DFT results

## As1 B2 Sb1 (P3m1), -0.8% biaxial strain in the (0001) plane
DFT-PBE results
cell length a: 3.524 Å
lattice constant c: 5.888 Å
volumetric mass density: 5.725 g/cm³
mean nearest-neighbor separation: 2.129 Å
shortest As–X distance (X in the first shell): 2.086 Å
longest As bond length in the first coordination shell: 2.144 Å

## Cl1 F1 O1 Pb2 (Cmme), +2.4% biaxial strain in the (001) plane
DFT-PBE results
cell length a: 5.975 Å
lattice parameter b: 13.15 Å
lattice constant c: 5.820 Å
volumetric mass density: 7.043 g/cm³
mean nearest-neighbor separation: 2.555 Å
shortest O–X distance (X in the first shell): 2.352 Å
experiment: Cl1 F1 O1 Pb2 (Cmme): a = 5.727, b = 12.541, c = 5.752 Å (diffraction, on the paper's own axes)

## NaGa4 (I4/mmm), -3.6% biaxial strain in the (001) plane
DFT-PBEsol results
cell length a: 4.051 Å
volumetric mass density: 5.344 g/cm³
shortest Na–X distance (X in the first shell): 3.124 Å
ε<sub>zz</sub> (z normal to the (001) plane): 1.637 %
experiment: unstrained NaGa4 (I4/mmm): a = 4.226, c = 11.263 Å

## SrZn2Sb2 (P-3m1), at 4 GPa
DFT-PBEsol results
cell length a: 4.378 Å
lattice constant c: 7.386 Å
volumetric mass density: 6.256 g/cm³
mean nearest-neighbor separation: 2.746 Å
shortest Zn–X distance (X in the first shell): 2.632 Å
longest Zn bond length in the first coordination shell: 2.714 Å
experiment: SrZn2Sb2 (P-3m1) at ambient pressure: a = 4.503, c = 7.721 Å (polycrystal)

## PtCoGeSi (Pm), at 7.5 GPa
DFT-PBEsol results
cell length a: 5.311 Å
lattice parameter b: 3.366 Å
lattice constant c: 5.910 Å
volumetric mass density: 11.15 g/cm³
mean nearest-neighbor separation: 2.308 Å
average of the 10 shortest interatomic distances from the Co site: 2.503 Å

## S1 Te1 W1 (R3m)
PBE+D3(BJ) results
cell length a: 3.324 Å
lattice constant c: 19.13 Å
volumetric mass density: 9.344 g/cm³
mean nearest-neighbor separation: 2.523 Å

## Pb3 Se1 Sn1 Te3 (P4/mmm), +1% uniaxial strain along [110]
DFT-PBEsol results
cell length a: 4.479 Å
lattice constant c: 12.63 Å
volumetric mass density: 7.880 g/cm³
mean nearest-neighbor separation: 3.100 Å
shortest Te–X distance (X in the first shell): 3.116 Å
longest Te bond length in the first coordination shell: 3.264 Å

## CdI2-type tin diselenide, +1% uniaxial strain along [11-20]
PBE+D3(BJ) results
cell length a: 3.844 Å
lattice constant c: 5.989 Å
volumetric mass density: 5.957 g/cm³
mean nearest-neighbor separation: 2.727 Å
shortest Se–X distance (X in the first shell): 2.727 Å
longest Se bond length in the first coordination shell: 2.739 Å
experiment: unstrained SnSe2 (CdI2 type (C6), P-3m1): a = 3.811 Å; unstrained SnSe2 (trigonal, P-3m1): density = 6.01 g/cm³

## As2 Ga4 P1 Sb1 (P-42m), +3% biaxial strain in the (001) plane
DFT-PBE results
cell length a: 5.991 Å
lattice constant c: 5.645 Å
volumetric mass density: 4.766 g/cm³
mean nearest-neighbor separation: 2.506 Å
shortest As–X distance (X in the first shell): 2.538 Å
longest As bond length in the first coordination shell: 2.538 Å

## h-boron nitride (P6<sub>3</sub>/mmc), -1.5% biaxial strain in the (0001) plane
r2SCAN+rVV10 results
cell length a: 2.464 Å
lattice constant c: 6.510 Å
volumetric mass density: 2.408 g/cm³
mean nearest-neighbor separation: 1.422 Å
shortest N–X distance (X in the first shell): 1.422 Å
longest N bond length in the first coordination shell: 1.422 Å
experiment: unstrained BN (hexagonal B12, P63/mmc): a = 2.52, c = 6.7 Å; unstrained BN (layered, graphite-like, P63/mmc): density = 2.25 g/cm³

## CuZr (Cmcm), -3% biaxial strain in the (100) plane
DFT-r2SCAN results
cell length a: 3.382 Å
lattice parameter b: 10.15 Å
lattice constant c: 3.990 Å
volumetric mass density: 7.508 g/cm³
mean nearest-neighbor separation: 2.604 Å
shortest Cu–X distance (X in the first shell): 2.478 Å
experiment: unstrained CuZr (amorphous): density = 7.3 g/cm³ (metallic glass)

## TmSb (Fm-3m)
DFT-PBE results
cell length a: 6.241 Å
volumetric mass density: 7.945 g/cm³
mean nearest-neighbor separation: 3.120 Å
minimum nearest-neighbour distance for Tm: 3.120 Å
experiment: a = 6.083 Å (NaCl type)

## Cd2 Mg5 O7 (I4/mmm), +1.5% biaxial strain in the (001) plane
DFT-PBE results
cell length a: 3.205 Å
lattice constant c: 30.63 Å
volumetric mass density: 4.838 g/cm³
mean nearest-neighbor separation: 2.112 Å
shortest Cd–X distance (X in the first shell): 2.266 Å
longest Cd bond length in the first coordination shell: 2.321 Å

## S1 Se1 W1 (P-6m2)
PBE+D3(BJ) results
cell length a: 3.215 Å
lattice constant c: 24.92 Å
volumetric mass density: 8.779 g/cm³
mean nearest-neighbor separation: 2.463 Å

## Co1 Ni4 Si10 (R-3m), +1% uniaxial strain along [0001]
DFT-PBEsol results
cell length a: 3.783 Å
lattice constant c: 46.92 Å
volumetric mass density: 4.922 g/cm³
mean nearest-neighbor separation: 2.309 Å
shortest Si–X distance (X in the first shell): 2.276 Å
longest Si bond length in the first coordination shell: 2.670 Å

## tetragonal tungsten trioxide (P4/nmm), +0.8% biaxial strain in the (001) plane
DFT (LDA) results
cell length a: 5.348 Å
lattice constant c: 3.854 Å
volumetric mass density: 6.985 g/cm³
mean nearest-neighbor separation: 1.839 Å
shortest W–X distance (X in the first shell): 1.777 Å
longest W bond length in the first coordination shell: 2.078 Å
experiment: unstrained WO3 (P21/c): density = 7.16 g/cm³; unstrained WO3 (tetragonal, P4/nmm): a = 5.25, c = 3.915 Å (above 700 °C)